First-principles data

Crystal	Space group	lab value	Functional	Remark	E_f [eV atom⁻¹]
cubic Sn2Ir	Fm-3m	-	r2SCANh	-	-0.34
Ba2NiWO6	Fm-3m	-	B3LYP	-	-2.62
Heusler SnMnRh2	-	-	r2SCAN, corrected for spin-orbit coupling	-	-0.59
orthorhombic FeSiO3	Pbca	formation enthalpy = -2390.4 kJ/mol for Fe2Si2O6 (ferrosilite, 298 K)	DFT (r2SCAN)	-	-2.32
orthorhombic CdGdCsSe3	Cmcm	-	optB86b-vdW	-	-1.42
β-AlLi	-	formation enthalpy = -48.1 kJ/mol, or -0.249 eV/atom (298 K)	HSEsol	-	-0.21
BaTm2ZnO5	Pnma	-	B3LYP	-	-3.17
cubic Pd3Gd	Pm-3m	formation enthalpy = -319 kJ/mol (powder, direct synthesis calorimetry)	rev-vdW-DF2	-	-0.87
CsSCN	Pnma	formation enthalpy = -50 kcal/mol (298 K, thiocyanate)	revPBE	it relaxed far from the starting structure	-0.45
spinel Cr2ZnSe4	-	-	B3LYP	-	-0.90
rhombohedral OsCa3LiO6	R-3c	-	rVV10	-	-2.50
cubic Al20Ti2La	Fd-3m	-	r2SCAN+rVV10	-	-0.25
tetragonal TiBaO3	P4mm	formation enthalpy = -1653 kJ/mol, or -3.4266 eV/atom (298 K)	hybrid DFT (HSE06)	-	-3.23
trirutile Ta2CoO6	-	-	r2SCAN+rVV10	-	-2.73
double perovskite WMgBa2O6	-	-	vdW-DF3-opt2	-	-3.00
Tl2O3	Ia-3	formation enthalpy = -0.8097 eV/atom (298 K)	PBE+D3	-	-0.71